DFT results

KNiPO4 (#33)
functional: r2SCAN+U
maximum local magnetic moment: 1.69 μB
magnetic polarization J: 0.00 T
E(lowest non-FM order) − E(FM): -6 meV per magnetic atom

In2V3Cl8 (#186)
functional: r2SCAN+rVV10
remark: the magnetic order is undecided
maximum local magnetic moment: 2.43 μB
magnetic polarization J: 0.00 T
E(lowest non-FM order) − E(FM): -39 meV per magnetic atom

Ni7O8 (#65)
functional: HSE06
maximum local magnetic moment: 1.68 μB
magnetic polarization J: 0.00 T
E(lowest non-FM order) − E(FM): -86 meV per magnetic atom

orthorhombic AgF2
functional: r2SCAN+rVV10
maximum local magnetic moment: 0.48 μB
magnetic polarization J: 0.00 T
E(lowest non-FM order) − E(FM): -46.2 meV per magnetic atom
experimental value: ordered moment = 0.7 μB (for Ag)

Fe3Co7 (#123)
functional: r²SCAN
maximum local magnetic moment: 2.99 μB
magnetic polarization J: 2.25 T
abs(P(E_F)): 66 %
E(lowest non-FM order) − E(FM): 137 meV per magnetic atom
experimental value: Fe3Co7 (Im-3m): saturation magnetisation = 1.933 T (298 K)

Mg2Cr3N5 (#194)
functional: r²SCAN
maximum local magnetic moment: 2.02 μB
magnetic polarization J: 0.00 T
abs(P(E_F)): 0.00 %
E(lowest non-FM order) − E(FM): -93 meV per magnetic atom

LiCoV4O8 (#160)
functional: r²SCAN
maximum local magnetic moment: 2.37 μB
magnetic polarization J: 0.00 T
abs(P(E_F)): 91 %
E(lowest non-FM order) − E(FM): -60 meV per magnetic atom

Ni6VO8 (Fm-3m)
functional: r2SCAN+U
maximum local magnetic moment: 1.67 μB
magnetic polarization J: 0.08 T
E(lowest non-FM order) − E(FM): -86 meV per magnetic atom

CmB6 (#221)
functional: r²SCAN
maximum local magnetic moment: 6.70 μB
magnetic polarization J: 0.00 T
abs(P(E_F)): 0.00 %
E(lowest non-FM order) − E(FM): -24 meV per magnetic atom

Sc2NbSi2 (#127)
functional: r²SCAN
maximum local magnetic moment: 0.83 μB
magnetic polarization J: 0.00 T
abs(P(E_F)): 0.00 %
E(lowest non-FM order) − E(FM): -47 meV per magnetic atom

HfV2Ga4 (#139)
functional: r²SCAN
maximum local magnetic moment: 1.38 μB
magnetic polarization J: 0.00 T
abs(P(E_F)): 0.00 %
E(lowest non-FM order) − E(FM): -95 meV per magnetic atom

ScTi3O8 (P-1)
functional: r2SCAN+U
remark: the magnetic order is undecided
maximum local magnetic moment: 0.67 μB
magnetic polarization J: 0.08 T
E(lowest non-FM order) − E(FM): 1 meV per magnetic atom

FePd (R-3m)
functional: r²SCAN
remark: the magnetic order is undecided
maximum local magnetic moment: 3.15 μB
magnetic polarization J: 1.43 T
abs(P(E_F)): 67 %
E(lowest non-FM order) − E(FM): 2.8 meV per magnetic atom
experimental value: FePd (CuAu type, P4/mmm): ordered moment = 2.9 μB (for Fe, ordered state); FePd (P4/mmm): saturation magnetisation = 1.382 T

Mg16Hf15CrB64 (#191)
functional: r²SCAN
remark: the magnetic order is undecided
maximum local magnetic moment: 1.93 μB
magnetic polarization J: 0.02 T
abs(P(E_F)): 5 %

NaY11C6 (Cm)
functional: r²SCAN
remark: the magnetic order is undecided
maximum local magnetic moment: 0.06 μB
magnetic polarization J: 0.08 T
abs(P(E_F)): 27 %

K2Li3MnO4 (P42/nnm)
functional: r2SCAN+U
maximum local magnetic moment: 3.12 μB
magnetic polarization J: 0.00 T
E(lowest non-FM order) − E(FM): -5 meV per magnetic atom